Simulation summary

With HSE, we obtain for monoclinic MgSiTa2O8 (P2) a calculated smallest direct gap of 5.265 eV.

With r²SCAN, we obtain for cubic Laves phase CaPt2 a density of states within about 0.2 eV of the Fermi level of 0.660 states/eV per atom, a shear modulus (Hill average) of 64.60 GPa, a Young's modulus (Hill average) of 169.3 GPa, an elastic constant C11 of 215.1 GPa, an elastic constant C12 of 115.3 GPa and an elastic constant C44 of 76.81 GPa.

With GGA-PBE, we obtain for Te2V2O9 (Fdd2) a mean electron mass of 8.68 electron masses.

Calculations on MnS2 (Pa-3) with r²SCAN yield a density of states within about 0.4 eV of the Fermi level of 0.186 states/eV per atom, a spin polarisation near the Fermi level of -85.49 % and a largest spin moment on one atom of 1.182 μB. Experimentally, MnS2 (pyrite, Pa-3) has an ordered moment of 5 μB (for Mn).

With GGA-PBE, we obtain for SnSiGe2 (P-4m2) (+2.4% uniaxial strain along [001]) a mean transverse strain of -0.615 %.

With RPBE, we obtain for tetragonal Sr2ZrSnO6 (I4/m) (remark: doubtful) a hole mass (harmonic mean over directions) of 2.411 m_e.

Calculations on HfSiO4 (C2) with GGA-PBE yield a volume of 23.1 Å³ per atom. Experiment gives HfSiO4 (I41/amd) a volume of 10.73 Å³/atom (diffraction).

With r2SCAN+D3(BJ), we obtain for trigonal TaNbSeSTe2 (P3m1) (at p = 4 GPa) a lattice constant a of 3.474 Å, a lattice constant c of 25.53 Å, a density of 7.966 g/cm³, a mean distance to the nearest neighbour of 2.599 Å, a shortest distance from S to its first shell of neighbours of 2.453 Å and a longest distance from S to its first shell of neighbours of 2.457 Å.

With PET-OMAD-S+D3(BJ) (machine-learned potential), we obtain for trigonal In4Se3S (P3m1) an energy of formation of -0.46 eV per atom.

Calculations on CoCu (R-3m) with MACE-MPA-0 (machine-learned potential) yield a volume of 11.4 Å³ per atom.

Calculations on orthorhombic PtCo3Si4 (Amm2) ((010) in-plane biaxial strain of +1.5%) with GGA-PBEsol yield a volume of 11.9 Å³ per atom.

Calculations on M'-type YTaO4 (at p = 5 GPa) with GGA-PBE (remark: doubtful) yield a mean electron mass of 1.75 electron masses.

Calculations on NbWAsP3 (Cm) (+1.2% biaxial strain in the (001) plane) with r²SCAN yield a calculated band gap of 0.00 eV.

Calculations on LaScTa2O8 (Cm) (-2% uniaxial strain along [100]) with GGA-PBEsol (remark: doubtful) yield a mean electron mass of 1.53 electron masses.

With HSE, we obtain for monoclinic VPt2Te6 (C2/m) a calculated band gap of 0.00 eV.

Calculations on orthorhombic HfZr2TaO8 (Amm2) with r²SCAN (remark: doubtful: a missing or small moment may come from starting with too little spin, or none) yield a density of states within about 0.4 eV of the Fermi level of 0.332 states/eV per atom.